Crystal, Symmetry, Method, Calculated band gap [eV], experiment
GaO, P-6m2, DD-r²SCANH with spin-orbit coupling, 2.9, -
BiV3O9, P21, r²SCAN, 2.8, -
AlCsTe2, #15, HSE, 2.8, -
Na7O6P, #33, HSE, 3.7, -
N2RaTi, #64, HSE, 2.5, -
GdGeIn17S9Se8, #160, HSE, 1.0, -
anatase-type ZrO2, I41/amd, DD-r²SCANH with spin-orbit coupling, 6.7, ZrO2 (phase not stated): band gap 5.68 eV
CuKPo3Th, #63, r²SCAN+rVV10, 1.1, -
Ba15LaAcSn15O48, R3, B3LYP, 2.8, -
Cu31O48Y, #146, r²SCAN+U, 0.8, -
AlMgN4Re, #91, HSEsol, 2.8, -
CrLa2O6, #15, HSE, 3.3, "band gap 2.39 eV (powder, diffuse reflectance absorption edge)"
As4C6Nb8Yb, #10, r²SCAN, 0.0, -
Cd8Hg4Mg3S16Sn, #115, HSEsol, 0.6, -
BiIn2LaS6, #31, HSE, 2.4, -
Hf4Zr16O37S, P1, DD-r²SCANH with spin-orbit coupling, 2.1, -
Cd2ZnBeTe4, I-4, HSE06+D3, 2.5, -
K2S5SbV, #11, an optimally tuned hybrid with spin-orbit coupling, 3.0, -
CrRb2Se3, #12, r²SCAN+rVV10, 0.9, -
half-Heusler GeIrNb, -, HSE, 1.3, -
C8OsW7, #187, r²SCAN, 0.0, -
NaCu3S2, Fd-3m, HSE, 2.4, -
gadolinium titanium tantalate (GdTiTaO6), #14, HSE, 5.2, -
S3Sr2Zn, #62, HSE, 3.4, -
Ag2In2STe3, #5, DD-RSH-CAM with spin-orbit coupling, 1.2, -
HfO6Ti2, #70, r²SCAN, 2.9, -
Ge4HfO10, #60, G0W0 with spin-orbit coupling, 5.7, -
Cu3LuO6, #12, r²SCAN+U+rVV10, 0.6, -
AgInLiO4Sc, #11, DD-RSH-CAM with spin-orbit coupling, 4.2, -
Ba6F11Li2N, #164, HSE, 2.8, -
Ag23O32PbSb7Tc, #5, HSE, 0.9, -
CsGaH2, #63, r²SCAN, 1.2, -